## CdF2 (cadmium difluoride) in No. 156
r²SCAN+D3(BJ) results
computed smallest direct gap: 3.480 eV
experimental value: CdF2 (Fm-3m): smallest direct gap = 8.7 eV

## Rb2CsAs in No. 225
DFT-HSE06 results
computed smallest direct gap: 1.359 eV

## BaScF5 in P4/mmm, on the lattice of BaYF5
B1WC results
computed smallest direct gap: 6.397 eV

## CsK2ScP2O8 in P-3m1, -1.2% uniaxial strain along [11-20]
DFT-r2SCAN results
mean transverse strain: 0.428 %

## Sn3NiSr in No. 107
MS-B86bl results
volume: 25 Å³/atom
experimental value: volume = 24.44 Å³/atom (diffraction)

## PtNi3Ti4Ge4 in No. 215
PET-OMAD-S (machine-learned potential) results
transverse speed of sound in a polycrystal: 3.175 km/s
elastic Debye temperature: 424.0 K

## PbGe8Si3 in P3m1
GFN1-xTB (tight binding) results
volume: 25 Å³/atom

## Na2KPO3S in No. 8, (001) plane strained biaxially by -1.5%
DFT-HSE06 results
computed band gap: 5.5 eV

## Ti4MoPt in P4/mmm
vdW-DF3-opt2 results
density of states within about 0.4 eV of the Fermi level: 1.232 states/eV per atom

## MoN2 (molybdenum dinitride) in No. 194
DFT-r2SCAN results
volume: 9 Å³/atom

## TiHf2 in Cmmm
DFT-PBEsol results
volume: 20 Å³/atom

## YAuZnAl2 in I4mm
PET-MAD-S 1.6 (machine-learned potential) results
shear modulus (Hill average): 39.18 GPa
Young's modulus (Hill average): 102.9 GPa
elastic constant C11: 137.9 GPa
elastic constant C12: 47.50 GPa
elastic constant C13: 82.30 GPa
elastic constant C33: 135.7 GPa

## Sn3WS5Se3 in No. 6
r²SCAN+rVV10 results
formation energy: -0.5 eV/atom

## CdMgGe2As4 in No. 82
DFT-r2SCAN results
mean electron effective mass: 0.06 m_e

## hexagonal diamond elemental silicon
DFT-PBEsol results
volume: 20 Å³/atom
experimental value: Si (Fd-3m): volume = 20.02 Å³/atom (diffraction)

## GaHgTeI in No. 156
HSE06+D3 results
lattice constant a: 4.148 Å
lattice constant c: 9.108 Å
density: 6.422 g/cm³
mean distance to the nearest neighbour: 2.669 Å
mean distance from Te to its 3 nearest neighbours: 2.685 Å

## MgNaKTe2 in No. 119
WC results
bulk modulus: 19 GPa

## CuPtMg4 in No. 97
DFT-PBEsol results
formation energy: -0.4 eV/atom

## Zn3Se2Te in No. 156
r²SCAN+D3(BJ) results
remark: doubtful: it includes the strain energy of another functional's geometry
formation energy: -0.7 eV/atom

## PtCaSiGe2 in No. 107, (110)-plane biaxial strain: +2.4%, cell clamped out of plane
DFT-HSE06 results
density of states within about 0.2 eV of the Fermi level: 0.273 states/eV per atom
energy relative to the unstrained cell: 14.55 meV/atom
mean in-plane stress, positive in tension: 4.853 GPa

## tetragonal strontium acetylide
vdW-DF-cx results
computed band gap: 1.5 eV

## SnGe2SiO8 in No. 71
DFT-PBEsol results
bulk modulus: 222 GPa

## Ca2SnO4 (dicalcium stannate) in No. 55, (001) plane strained biaxially by -3%
PET-MAD-S 1.6 (machine-learned potential) results
volume: 12 Å³/atom
experimental value: unstrained Ca2SnO4 (Pbam): volume = 13.02 Å³/atom (diffraction)

## T′-lanthanum copper oxide
AM05 results
density of states within about 0.2 eV of the Fermi level: 0.157 states/eV per atom

## Al3In2IrSc3 in No. 189
DFT-r2SCAN results
volume: 19 Å³/atom

## Sb4SeTe5 in No. 12
rev-vdW-DF2 results
volume: 32 Å³/atom

## InHgPS in No. 160
B3LYP results
volume: 27 Å³/atom

## wurtzite indium monoantimonide in No. 186, sheared by +1.5% between the [0001] and [1-100] axes
DFT-HSE06 results
remark: doubtful: the gap is so narrow that the bands may be crossed or inverted
computed smallest direct gap: 0.121 eV
experimental value: unstrained InSb (sphalerite, F-43m): band gap = 0.17 eV (300 K, direct)

## Ca3BAsO3 in No. 194
PET-OMAD-S+D3(BJ) (machine-learned potential) results
shear modulus (Hill average): 50.30 GPa
Young's modulus (Hill average): 121.8 GPa
elastic constant C11: 172.8 GPa
elastic constant C12: 42.09 GPa
elastic constant C13: 29.48 GPa
elastic constant C33: 105.0 GPa

## Lu4S4TeSe in No. 12
WC results
formation energy: -2.0 eV/atom

## BiZnZr in No. 139
DFT-HSE06 results
volume: 23 Å³/atom

## CaTa2O6 (calcium metatantalate) in No. 123
DFT-r2SCAN results
density: 6.851 g/cm³
mean distance to the nearest neighbour: 2.034 Å
lattice constant a: 3.910 Å
lattice constant c: 7.894 Å
mean distance from the Ca site to its 12 nearest neighbours: 2.688 Å